{"formula": "half-Heusler YPtSb", "xc": "HSE06+D3", "calculated smallest direct band-gap energy E_g,dir [eV]": 1.30, "expt.": "band gap 0.16 eV (high-temperature resistivity)"}
{"formula": "RbInS2", "sg": "C2/c", "xc": "HSE06+D3", "calculated smallest direct band-gap energy E_g,dir [eV]": 3.38}
{"formula": "α-BiTaO4", "xc": "r2SCANh", "calculated smallest direct band-gap energy E_g,dir [eV]": 4.39, "expt.": "BiTaO4 (P-1): band gap 2.77 eV (powder, UV-visible diffuse reflectance)"}
{"formula": "RbClO3", "sg": "R3m", "xc": "r2SCAN0", "calculated smallest direct band-gap energy E_g,dir [eV]": 8.16}
{"formula": "ErBiW2O9", "sg": "Pnma", "case": "r2SCAN-optimized structure", "xc": "r2SCAN0", "remark": "4f levels left out", "calculated smallest direct band-gap energy E_g,dir [eV]": 5.35}
{"formula": "ferroelectric Sn2P2S6", "xc": "HSEsol", "calculated smallest direct band-gap energy E_g,dir [eV]": 2.63}
{"formula": "LaSbS2Br2", "sg": "P2_1/c", "case": "r2SCAN+rVV10 optimized structure", "xc": "DD-r2SCANH with spin-orbit coupling", "calculated smallest direct band-gap energy E_g,dir [eV]": 3.47}
{"formula": "Ba2V4Te3O18", "sg": "C2/c", "xc": "BLYP", "remark": "it relaxed far from the starting structure", "calculated smallest direct band-gap energy E_g,dir [eV]": 2.95}
{"formula": "K4Nb2S11", "sg": "Pca2_1", "case": "r2SCAN+rVV10 optimized structure", "xc": "G0W0 from r2SCAN", "calculated smallest direct band-gap energy E_g,dir [eV]": 2.87}
{"formula": "Cs2Ag2TiS4", "sg": "P4_2/mcm", "xc": "vdW-DF3-opt2", "calculated smallest direct band-gap energy E_g,dir [eV]": 1.81}
{"formula": "cubic SnTe", "case": "r2SCAN-optimized structure", "xc": "r2SCAN with spin-orbit coupling", "calculated smallest direct band-gap energy E_g,dir [eV]": 0.10, "expt.": "band gap 0.2 eV"}
{"formula": "cubic TiBr4", "xc": "LAK", "calculated smallest direct band-gap energy E_g,dir [eV]": 3.04}
{"formula": "K6Yb3P5S20", "sg": "C2/c", "xc": "r2SCAN+D3", "calculated smallest direct band-gap energy E_g,dir [eV]": 0.16}
{"formula": "Na6Si3OS8", "sg": "P2_1/c", "xc": "r2SCAN0", "calculated smallest direct band-gap energy E_g,dir [eV]": 5.78}
{"formula": "CsSbSe2", "sg": "P21/c", "case": "on the r2SCAN+rVV10 structure", "xc": "PBE0", "calculated smallest direct band-gap energy E_g,dir [eV]": 2.83}
{"formula": "Li2O", "sg": "Fm-3m", "case": "on the r2SCAN structure", "xc": "G0W0 from PBE", "calculated smallest direct band-gap energy E_g,dir [eV]": 8.32}
{"formula": "wulfenite (PbMoO4)", "sg": "I41/a", "case": "on the r2SCAN structure", "xc": "LC-ωPBE", "calculated smallest direct band-gap energy E_g,dir [eV]": 8.81}
{"formula": "SrBi2O6", "sg": "P-31m", "case": "r2SCAN-optimized structure", "xc": "r2SCAN0", "calculated smallest direct band-gap energy E_g,dir [eV]": 3.87}
{"formula": "CsSmGeSe4", "sg": "P2_12_12_1", "case": "r2SCAN+rVV10 optimized structure", "xc": "PBE0", "remark": "4f levels left out", "calculated smallest direct band-gap energy E_g,dir [eV]": 3.31, "expt.": "band gap 2.2 eV"}
{"formula": "Pb4Ga4GeS12", "sg": "P-42_1c", "case": "r2SCAN-optimized structure", "xc": "HSE06 with spin-orbit coupling", "calculated smallest direct band-gap energy E_g,dir [eV]": 2.91, "expt.": "band gap 2.35 eV (optical spectrum)"}
{"formula": "cubic CsPbCl3", "sg": "Pm-3m", "case": "r2SCAN+rVV10 optimized structure", "xc": "GLLB-SC", "calculated smallest direct band-gap energy E_g,dir [eV]": 3.40}
{"formula": "B20 OsSi", "case": "r2SCAN-optimized structure", "xc": "PBE0", "calculated smallest direct band-gap energy E_g,dir [eV]": 1.87, "expt.": "band gap 0.34 eV (direct)"}
{"formula": "russellite Bi2WO6", "xc": "PBE", "calculated smallest direct band-gap energy E_g,dir [eV]": 2.37}
{"formula": "monoclinic Ag3VO4", "xc": "r2SCAN0", "calculated smallest direct band-gap energy E_g,dir [eV]": 3.61}